Formula & Space group & expt. & Theory & Volume per atom [Å³ per atom] \\
\hline
Ba$_{2}$RuC$_{18}$H$_{18}$Cl$_{6}$ & P$\bar{3}$ & - & r²SCAN+rVV10 & 11.2 \\
intermetallic WRe$_{4}$Al$_{4}$ & I4/mmm & - & r2SCAN meta-GGA & 14.4 \\
cesium thallium cadmium telluride CsTlCdTe$_{3}$ & Cc & - & r²SCAN+rVV10 & 40.8 \\
Ta2Tc5Ge2 & P3m1 & - & r2SCAN meta-GGA & 14.8 \\
CrBe7 & Fm-3m & - & r2SCAN meta-GGA & 8.6 \\
yttrium tungsten oxide Y$_{6}$WO$_{12}$ & R$\bar{3}$ & volume = 13.48 Å³/atom (diffraction) & r2SCAN meta-GGA & 13.5 \\
CoAl(BO3)2 & R-3 & - & r²SCAN+U & 7.9 \\
Ti$_{2}$SiC MAX phase & - & - & r2SCAN meta-GGA & 12.9 \\